Simulation summary

| Formula | Space group | System | Functional | Remark | Bulk modulus K [GPa] | measured |
|---|---|---|---|---|---|---|
| yttrium lutetium silicide (YLuSi2) | #38 | - | PBEsol | - | 99 | - |
| TiO2-II | #60 | - | r2SCAN | - | 231 | bulk modulus = 206 GPa (quasi-hydrostatic compression in a laser-heated diamond anvil cell) |
| YSiO | #166 | - | SevenNet-0 (machine-learned potential) | - | 96 | - |
| ScZn2SbO6 | #146 | - | MACE-MPA-0 (machine-learned potential) | - | 159 | - |
| intermetallic NbCo4Pt | #216 | - | PBEsol | - | 229 | - |
| MgIn2GeN4 | #121 | - | PBEsol | - | 144 | - |
| intermetallic IrRh6In | #123 | - | r2SCAN | - | 252 | - |
| intermetallic Pd2NiSn | #129 | - | PET-OMat-S (machine-learned potential) | - | 151 | - |
| MgCdSe2 | P-3m1 | - | MACE-MPA-0 (machine-learned potential) | - | 62 | - |
| intermetallic PtAg3 | #194 | starting from the Cmcm structure | r2SCAN | - | 116 | - |
| scandium rhodium cobalt silicide (ScRhCoSi2) | #22 | - | SevenNet-0 (machine-learned potential) | - | 160 | - |
| ordered Na0.5Li0.5SnCl3 | #146 | - | PBEsol | - | 16 | - |
| intermetallic Zr6WPd | #139 | - | r2SCAN | - | 113 | - |
| Ir3Ge | Pm-3m | - | r2SCAN | - | 300 | - |
| intermetallic PdAg | #59 | - | rev-vdW-DF2 | - | 136 | - |
| Mn2Pt3Ni3 | P1 | - | PET-OMat-S (machine-learned potential) | doubtful | 163 | - |
| intermetallic TaIr2In | #123 | - | PET-OMat-S (machine-learned potential) | - | 196 | - |
| Sc2VAsO8 | #38 | - | SevenNet-0 (machine-learned potential) | - | 78 | - |
| NiGeO3 | R32 | R32 order with 88% unlike pairs | PET-OMat-S (machine-learned potential) | not the ground state | 192 | - |
| BiScOS2 | P4/nmm | - | vdW-DF-cx | - | 80 | - |
| intermetallic CrCo | #221 | with the lattice vectors of CrAl | PBEsol | - | 40 | - |
| potassium silver gold arsenide (K3Ag2AuAs2) | #13 | - | PET-OMat-S (machine-learned potential) | - | 22 | - |
| intermetallic Cu7Cd | #225 | - | GFN1-xTB (tight binding) | - | 68 | - |
| scandium rhodium palladium boride (Sc2Rh4Pd2B) | #139 | - | PBEsol | - | 204 | - |